orthorhombic CdCaBaAs₂ (space group Cmc2₁, orthorhombic) by HISS -> theoretical Eg^dir 1.613 eV, mh* (harmonic average over directions) 0.314 m0
orthorhombic Zr₃MgN (space group Pmmm, orthorhombic), substitutional arsenic impurity at the nitrogen site, 1-in-6 replacement by r2SCAN meta-GGA -> substitution energy 3.65 eV
trigonal Sn₄TaS₇Se₃ (space group P3m1, trigonal), neutral sulfur interstitial, 45-site supercell, all Δμ = 0 relative to the elemental phases by rev-vdW-DF2 (remark: doubtful: it includes the strain energy of another functional's geometry) -> formation enthalpy 1.48 eV
monoclinic AlNi₄Zr₂Sb (space group C2/m, monoclinic) by PBEsol+DMFT -> largest long-lived d-shell local moment in the paramagnetic state 0.059 μ_B, maximum instantaneous local moment of a d shell 1.022 μ_B, QP mass enhancement 1.179
hexagonal TbH₃O₃ (space group P6₃/m, hexagonal) by r2SCAN meta-GGA -> volume per atom 8.8 A^3/atom [experiment: volume 8.86 Å³/atom (diffraction)]
(10-10)-oriented hexagonal In₃NiMg₃Ge₂ surface (space group P-62m, hexagonal), t_film = 18.8 Å by MACE-MPA-0 (machine-learned potential) -> γ_surf 0.52 J/m2
cubic Ni₄RhNb (space group F-43m, cubic), substitutional cobalt impurity at the rhodium site, 1-in-4 replacement by r2SCAN meta-GGA (remark: doubtful: the cells may be in different spin or electronic states, so their differences needn't come from the stated change) -> relative change in volume per atom -0.006 %
tetragonal GaFe₆Si (space group P4/mmm, tetragonal), substitutional indium impurity at the gallium site, 1-in-4 replacement by DFT (PBEsol) -> near-Fermi-level density of states (DOS, window half-width ≈ 0.4 eV) 0.928 states/eV per atom, spin polarisation of the electronic states near the Fermi level -7.05 %, total spin moment ms of the cell 43.21 μ_B, highest spin moment of any atom 2.575 μ_B
MnB (space group Cmcm), (001) surface, 13.2 Å film by r2SCAN+rVV10 -> near-Fermi-level density of states (DOS, window half-width ≈ 0.2 eV) 0.342 states/eV per atom, spin polarisation of the electronic states near the Fermi level -0.28 %, highest spin moment of any atom 3.102 μ_B
tetragonal ZnPdBaSb₂ (space group P4/nmm, tetragonal) by PET-MAD-S 1.6 (machine-learned potential) -> lowest optical-branch frequency at the BZ center (negative for an imaginary mode) 52.18 cm^-1
tetragonal Pt₁₄MoNb (space group P4/mmm, tetragonal), neutral platinum monovacancy (site 5 of 5), 32-atom supercell by HSE12s -> near-Fermi-level density of states (DOS, window half-width ≈ 0.4 eV) 0.592 states/eV per atom
tetragonal Pt₆VTi (space group P4/mmm, tetragonal), substitutional copper impurity at the platinum site (next to 8 Pt and 4 V), 1-in-24 replacement by r2SCAN meta-GGA -> length of lattice vector a 3.911 Å, lattice parameter c 7.784 Å, doped-site bond distance d_avg, averaged over the 12 nearest neighbours 2.743 Å, relative change in volume per atom -0.563 %